Computed values

Compound & Symmetry & Case & observed & Method & Result \\
\hline
monoclinic VTa3O10 & Pm, No. 6 & -3% [010] uniaxial strain & - & DFT (PBE) & cell parameter a 3.941 Å; unit-cell parameter b 3.703 Å; c lattice constant 13.03 Å; crystal density 6.584 g/cm³; nearest-neighbor distance averaged over all atoms 1.846 Å; minimum first-shell distance around O 1.608 Å \\
rock-salt cesium fluoride & Fm-3m, No. 225 & - & Poisson's ratio = 0.318 (Voigt-Reuss-Hill average of Haussühl's measured elastic constants), Debye temperature = 245 K (from measurements near half the Debye temperature) & DFT (PBE) & VRH Poisson's ratio 0.300; aggregate compressional wave velocity VP 2.790 km/s; shear sound speed (polycrystalline) 1.491 km/s; Debye characteristic temperature from elastic data 162.1 K \\